Computed values

According to r²SCAN+rVV10, B3 BeTe has a magnetic moment of 0.00 μB/atom.
At the a learned potential, on a structure that the potential relaxed and DFT didn't level, Cu₂K₂O₄Zn (C2/m) shows a volume by a learned potential, on a structure that it relaxed and DFT didn't of 16.05 Å³ per atom, a formation energy by a learned potential, on a structure that it relaxed and DFT didn't of -1.126 eV per atom and an energy above rivals by a learned potential, on a structure that it relaxed and DFT didn't of 159 meV per atom.
At the DFT (PBE) level, DySF (Pnma) (remark: 4f moments left out) shows a magnetic moment of 0.00 μB/atom.
According to r2SCAN meta-GGA, Dy₃Ge₅Li₂Mg₄ (R3̄m) has a volume of 21.8 Å³/atom.
According to r2SCAN meta-GGA, BaLi₂Pb (Pmmn) has a formation energy of -0.53 eV/atom.
According to r2SCAN meta-GGA, MnTcO4 (Pnc2) has a magnetic moment of 0.00 μB/atom.
At the r²SCAN+rVV10 level, tolbachite (CuCl2) (C2/m) shows a volume of 21.2 Å³/atom. In the lab, CuCl2 (C2/m) shows a volume of 21.92 Å³/atom (diffraction).
At the an optimally tuned hybrid with spin-orbit coupling level, Cs₂F₆Pb (Fm3̄m) shows a theoretical band gap of 8.76 eV.
According to r²SCAN+rVV10, O₅UV (Pma2) has a formation energy of -3.04 eV/atom.
According to r2SCAN meta-GGA, Fe₄MnSi₃ (Im3̄m) has a density of 7.25 g/cm³, an energy above competing phases of 40 meV/atom, a cohesive energy of 4.73 eV/atom and a states at Fermi level of 0.27 per eV per atom.
At the r2SCAN meta-GGA level, Li3TaO4 (I-42m) shows a density of 4.84 g/cm³, an energy above competing phases of 72 meV/atom and a cohesive energy of 5.63 eV/atom.
According to r2SCAN meta-GGA, LiCON (Pca21) has a volume of 6.8 Å³/atom.
According to r²SCAN+rVV10, Br₆HfTl₂ (P4/mnc) has a volume of 31.4 Å³/atom.
At the r2SCAN meta-GGA level, CuS₆Zr₃ (Cm) shows a volume of 20.8 Å³/atom.
At the r²SCAN+rVV10 level, CdCr₂Se₄ spinel shows a density of 5.68 g/cm³, an energy above competing phases of -26 meV/atom and a cohesive energy of 3.63 eV/atom. In experiments on it, the density is 5.702 g/cm³ (spinel, X-ray density).
At the r²SCAN+U level, La₂MnO₆Pd (P2₁/c) shows a density of 7.07 g/cm³.